Computed values

Calculations on the yttrium indium gallium oxide Y2InGaO6 (space group P-6m2, hexagonal) with DFT (PBEsol) yield a hole effective mass (harmonic mean over directions) of 1.148 m_0.
Calculations on CdHgZn2S4 (space group P3m1) (+2% biaxial strain in the (10-10) plane) with HSE06@PBE yield a calculated minimum direct band gap of 1.617 eV.
Calculations on fluorite-type cobalt disilicide (-0.8% (110) biaxial strain) with DFT (PBE) yield an electronic density of states near the Fermi level (within about 0.2 eV) of 0.331 states/eV per atom and a ⟨vF⟩ of 7.604 10⁵ m/s.
Calculations on SiO2 (silicon(IV) oxide) (space group P1, triclinic) (+2% (001) biaxial strain) with DFT (PBEsol) yield a distance from oxygen to the furthest atom in its first coordination sphere of 1.650 angstrom and an ε⊥ (normal to the (001) plane) of -1.962 %.
Calculations on Pb6SSe2Te3 (space group C2) with DFT (PBE) yield a crystal density of 7.754 g/cm³, a ⟨dNN⟩ of 3.042 angstrom, a unit-cell parameter a of 7.789 angstrom, a unit cell dimension b of 13.60 angstrom, a c-axis length of 7.795 angstrom and a conventional unit-cell parameter β of 109.6 °.
Measurements on MgIn (P4/mmm) find a volume of 23.03 Å³/atom (diffraction). With DFT (PBE), we obtain for intermetallic MgIn (space group P-6m2, hexagonal) a cell volume per atom of 24.4 Å^3/atom.
With r2SCAN meta-GGA, we obtain for ordered Ta0.4Nb0.6N (space group R-3m, rhombohedral) (P = 20 GPa) a cell volume per atom of 10.2 Å^3/atom.
With r2SCAN meta-GGA, we obtain for Nb2W2As3P5 (space group Cm, monoclinic) (ε_[010] = -1%, uniaxial) a calculated bandgap energy of 0.00 eV.
With optB88-vdW, we obtain for intermetallic FePd4 (space group R-3m, rhombohedral) a total magnetic moment per atom of 0.79 μ_B/atom.
With r2SCAN meta-GGA, we obtain for o-lithium manganese dioxide a distance from oxygen to the furthest atom in its first coordination sphere of 2.287 angstrom.
Calculations on the calcium manganese sulfide CaMn2S3 (space group P-3m1, trigonal) with PET-OMat-S (machine-learned potential) yield a shear modulus (VRH average) of 37.30 GPa, an E_VRH of 93.92 GPa, an elastic tensor component C11 of 117.1 GPa, an elastic tensor component C12 of 45.87 GPa, an elastic tensor component C13 of 35.44 GPa and an elastic tensor component C33 of 117.2 GPa.
Calculations on SrFe2P4O14 (space group P-1, triclinic) (ferromagnetic (001) planes stacked antiferromagnetically) with HSEsol yield a calculated bandgap energy of 3.72 eV.
With PET-MAD-S 1.6 (machine-learned potential), we obtain for hcp elemental iron (+1.5% (0001) biaxial strain) an E(ε) − E(0) of 7.578 meV per atom and a direction-averaged in-plane stress σip (positive for tension) of 8.008 GPa.
Calculations on the aluminum bismuth oxide AlBiO4 (space group P-42_1m, tetragonal) with DFT (PBE) (remark: doubtful: it includes the strain energy of another functional's geometry) yield a formation enthalpy of -1.52 eV atom⁻¹.
With DFT-LDA, we obtain for RbBiF6 (rubidium hexafluorobismuthate) (space group R-3, rhombohedral) (remark: doubtful) a hole effective mass (harmonic mean over directions) of 4.061 m_0.
Calculations on ordered CdS0.5Se0.5 (space group P-4m2, tetragonal) with DFT (PBE) yield a formation enthalpy of -0.62 eV atom⁻¹.